Compound	Space group	observed	Theory	Enthalpy of formation [eV per atom]
Na2FeInO4	P2/m	-	r²SCAN	-1.78
tetragonal Na2Ta2W7H11	I-4m2	-	r²SCAN	-0.08
MgB2C2	P-3m1	-	HSE06	0.00
PdPtRh2Te4	P-3m1	-	r2SCAN+rVV10	-0.32
monoclinic Al2Si4O11	C2/m	-	GGA-PBE	-2.82
Ta4CoRu3	Im-3m	-	r²SCAN	-0.30
hexagonal Ho3RhAu2Cd3	P-62m	-	r²SCAN	-0.70
cubic HfRhGe	F-43m	-	r²SCAN	-0.76
monoclinic NaV2O5	C2/m	-	r2SCAN+U	-2.38
CmBO3	P21/m	-	r2SCAN+rVV10	-3.21
lucabindiite (KAs4O6Cl)	-	-	GGA-PBE	-1.33
hexagonal PuB2	P6/mmm	-	r²SCAN	-0.48
cubic Cs2O	Pn-3m	Cs2O (R-3m): formation enthalpy = -345.9 kJ/mol (298 K, thermochemical tables)	GGA-PBE	-0.73
ZrMnSb	F-43m	-	r²SCAN	-0.30
rhombohedral RbNaCu4P2	R3m	-	HSE06	-0.26
AuCN	P6mm	-	r2SCAN+rVV10	0.38
hexagonal EuPt3Cu2	P6/mmm	-	r²SCAN	-0.62
triclinic Lu3TaO4N2	P1	-	HSE06	-2.83
wurtzite LaN	P63mc	LaN (Fm-3m): formation enthalpy = -316.9 kJ/mol (powder, 298 K, oxide melt solution calorimetry)	GGA-PBE	-1.28
KLa2Cl5	I4/mcm	-	r²SCAN	-2.37
orthorhombic LuBiF6	Cmme	-	r²SCAN	-3.46
SrGe3	I4/mmm	-	r²SCAN	-0.28
rhombohedral Sc2Ta6Be2C9	R-3m	-	r²SCAN	-0.68
rhombohedral Ba2CrOsO6	R-3m	-	r²SCAN	-2.40
cubic LiSn	Fd-3m	LiSn (ζ): formation enthalpy = -70.2 kJ/mol	r²SCAN	-0.15
orthorhombic YBiSe3	Cmc21	-	LDA	-1.08
cubic ScZrPt2	Fm-3m	-	GGA-PBE	-1.07
tetragonal La2EuS4	I-42d	-	r²SCAN	-2.51
cubic MnTe2	Fd-3m	MnTe2 (Pa-3): formation enthalpy = -125 kJ/mol, or -0.431 eV per atom (at 298 K, from electromotive forces at 300–450 K)	GGA-PBE	-0.20
MnNb2TeS3	Pc	-	r2SCAN+rVV10	-1.07
rhombohedral Au3ZnAl3	R3c	-	GGA-PBE	-0.29
monoclinic LuSiNS2	P21	-	HSE06	-1.55